r2SCAN+rVV10 gives L12 FePd3 (#221) (at 10 GPa) a density of states within about 0.2 eV of the Fermi level of 0.592 states/eV per atom, a mean Fermi velocity of 4.017 10⁵ m/s, a spin polarisation near the Fermi level of -46.79 % and a largest spin moment on one atom of 3.458 μB. In the lab, FePd3 (Pm-3m) at ambient pressure shows an ordered moment of 3 μB (for Fe, neutron diffraction).
HISS predicts that Lu2ZrIn (#123) has a density of states within about 0.2 eV of the Fermi level of 0.716 states/eV per atom and a mean Fermi velocity of 4.562 10⁵ m/s.